| Compound | Space group | Case | experiment | Method | Result |
|---|---|---|---|---|---|
| ThPd3 | No. 166 | - | ThPd3 (P63/mmc): formation enthalpy = -344.4 kJ/mol (high-temperature direct synthesis calorimetry) | r2SCAN | formation energy per atom -0.95 eV atom⁻¹ |
| PtZn3 (10-11) | No. 194 | - | - | r2SCAN | specific surface energy 1.11 J m-2 |
| CsW2O6F | No. 5 | - | - | r2SCAN+rVV10 | ρ 6.45 g cm⁻³; crystal binding energy relative to isolated atoms 6.07 eV atom⁻¹ |
| RaLa2O4 | No. 62 | - | - | HSE06 | calculated minimum direct energy gap 4.77 eV |
| MgIrSn (111) | No. 216 | - | - | r2SCAN | specific surface energy 1.02 J m-2 |
| orthorhombic BeSiN2 | Pna21 | (010) surface | - | r2SCAN | specific surface energy 2.57 J m-2 |
| KAg2SbS4 | No. 121 | - | - | r2SCAN | optical dielectric constant calculated with r2SCAN 5.89 |
| HfNi3 | Pm-3m | (211) surface, no spin | - | r2SCAN | specific surface energy 2.50 J m-2 |
| ZrNbBi | No. 139 | - | - | r2SCAN+rVV10 | cell volume per atom 22.2 Å³ per atom |
| Mg8Cd8Sn16P31N | P1 | (101) surface | - | r2SCAN | specific surface energy 0.78 J m-2 |
| Lu4Sc4GaAl7O24 | No. 2 | - | - | HSE06 | formation energy per atom -3.33 eV atom⁻¹ |
| TlMg4In7S16 | No. 10 | - | - | r2SCAN | formation energy per atom -0.98 eV atom⁻¹ |